First-principles data

According to PET-MAD-S 1.6 (machine-learned potential), the (11-20) face of LaCuOS (space group #187) (6.0 Å film) has a surface energy of 0.45 J/m².
At the DFT (PBEsol) level, the (11-20) face of AlB2 (space group #191) (4.5 Å film) shows a mean distance to the nearest neighbour of 1.905 Å, a distance between the film's outermost nuclei of 3.262 Å and a shortest distance between two atoms of 1.652 Å.
According to PBE+D3(BJ), the (100) surface of SrCdSbF (space group P4/nmm) (6.6 Å film) (remark: doubtful: it includes the strain energy of another functional's geometry) has a surface energy of 0.79 J/m².
At the MACE-MPA-0+D3(BJ) (machine-learned potential) level, PbTiO3 (space group #140) shows a formation energy of -2.50 eV per atom. As measured, PbTiO3 (P4mm) has a formation enthalpy of -1191 kJ/mol, or -2.468 eV/atom (single crystal, 298 K, Knudsen effusion mass spectrometry with DSC heat capacities).
According to MACE-MPA-0 (machine-learned potential), ordered Sn0.2Si0.1Ge0.7 (space group #8) has a shear modulus (Hill average) of 29.22 GPa, a Young's modulus (Hill average) of 75.87 GPa, a highest zone-centre vibration of the computed cell of 323.2 cm⁻¹, an energy of mixing from SnGe4 and SnSi4 in the C2/m structure of 4.787 meV/atom, a Poisson's ratio (Hill average) of 0.298 and a Vickers hardness (empirical estimate) of 4.413 GPa.
According to r2SCAN meta-GGA, CaAg (space group #166) has a volume of 25.0 Å³ per atom. When CaAg (Cmcm) is measured, the volume is 27.22 Å³/atom (diffraction).
According to MACE-MPA-0 (machine-learned potential), epsilon-Ag3Sn (space group Pmmn) has a volume of 19.5 Å³ per atom. Experimentally, Ag3Sn (Pmmn) has a volume of 18.49 Å³/atom (diffraction).
According to DFT (PBE), ScInAl2Zn2O8 (space group Pm) has a volume of 11.4 Å³ per atom.
According to MACE-MPA-0 (machine-learned potential), the (100) face of TiSi2-type TiGe2 (3.7 Å film) has a surface energy of 1.36 J/m².
At the DFT-LDA level, SiC3 (space group #115) (remark: doubtful: the cell and its end members may not have kept one structure) shows an energy of mixing from Si and C in the Fd-3m structure of 393.0 meV/atom.
At the DFT (PBE) level, Cl substituting for O in BaTi2As2O (space group P4/mmm) (1 in 4) shows a density of states within about 0.4 eV of the Fermi level of 0.644 states/eV per atom.
According to DFT (PBE), FeTi2S4 (space group C2/m) has a formation energy of -1.16 eV per atom.
According to PET-OMat-S (machine-learned potential), the (110) face of Ru2FePb (space group #225) (11.0 Å film) has a surface energy of 1.40 J/m².
According to LAK, a 2D sheet of AlGa5Se6 (remark: doubtful) has an electron affinity of 3.36 eV.
At the HSE06@PBE level, AlNbO4 (space group #60) shows a theoretical band gap of 4.75 eV.
According to PET-MAD-S 1.6 (machine-learned potential), ordered Mg0.5Zn0.5F2 (space group #65) has a volume of 11.2 Å³ per atom.
At the rVV10 level, the (110) face of SnS2 (space group #122) (15.2 Å film) shows an electron affinity of 5.30 eV. As measured, SnS2 (P-3m1) has an electron affinity of 4.16 eV (single crystal, 300 K, slight surface contamination, possible band bending, XPS and IPES).
At the DFT (PBE) level, In(Si) in TiSi (space group #65) (under +0.8% of biaxial strain in the (010) plane, 1 in 16) (remark: doubtful: it includes the strain energy of another functional's geometry) shows a substitution energy of 1.54 eV.
According to PBE+D3(BJ), Cl substituting for S (site 3 of 3) in MoReS3Te (space group P3m1) (16.7% Cl) has a density of states within about 0.4 eV of the Fermi level of 0.472 states/eV per atom.
At the DFT (PBE) level, neutral V(W) in ReO3-type WO3 (32-atom cell) shows a net spin moment of the cell of 6.002 μB and a largest spin moment on one atom of 0.700 μB.
At the HSE06 hybrid DFT level, the (0001) face of β-Si3N4 (5.9 Å film) shows a theoretical band gap of 3.57 eV. In experiments on bulk Si3N4 (amorphous), the band gap is 5.0 eV (298 K).
At the rVV10 level, neutral Li(i) in CdI2-type MgCl2 (under +1% of biaxial strain in the (0001) plane, 27-atom cell) shows a largest shift of a host atom of 0.310 Å.
At the DFT (PBE) level, the (11-20) face of ZnGeN2 (space group #160) (8.1 Å film) shows an electron affinity of 5.12 eV.
According to HSE06 hybrid DFT, a neutral Cd vacancy (site 3 of 5) in Cd5ZnSSe5 (space group P3m1) (36-atom cell) (remark: doubtful: the moment doesn't fit the electron count, so bands are partly filled on this k-mesh) has a theoretical widest gap near the Fermi level of 1.073 eV, a theoretical gap between filled and empty levels of 0.000 eV, a net spin moment of the cell of 1 μB and a largest spin moment on one atom of 0.137 μB.
At the DFT (PBEsol) level, neutral Al(Sb) in ordered AlAs0.5Sb0.5 (space group #160) (28-atom cell) (remark: doubtful) shows a net spin moment of the cell of 0.188 μB and a largest spin moment on one atom of 0.013 μB.
At the PBE+D3(BJ) level, the (110) surface of zinc-blende GaSb (space group F-43m) (11.0 Å film) (remark: doubtful: it includes the strain energy of another functional's geometry) shows a surface energy of 0.67 J/m².
According to PBEsol0, Pb2HfZrO6 (space group #99) (remark: doubtful: it includes the strain energy of another functional's geometry) has an energy of mixing from PbHfO3 and PbZrO3 in the P4mm structure of 0.744 meV/atom.
At the DFT (PBEsol) level, the (11-20) face of MnFeNi (space group #156) (3.6 Å film) (remark: doubtful) shows a work function of 4.55 eV.
At the DFT-LDA level, As(Ge) (site 1 of 5) in Ge5Si9 (space group #160) (1 in 15) (remark: doubtful: it includes the strain energy of another functional's geometry) shows a substitution energy of 0.57 eV.
At the HSE06@PBE level, the (010) face of InAl2PAs2 (space group #8) (8.1 Å film) shows a theoretical smallest direct gap of 2.185 eV.
According to DFT (PBE), TaNb2WO8 (space group P-1) has a density of states within about 0.4 eV of the Fermi level of 0.449 states/eV per atom.
At the MEAM (force field) level, MnFe2 (space group P-3m1) shows a volume of 11.9 Å³ per atom.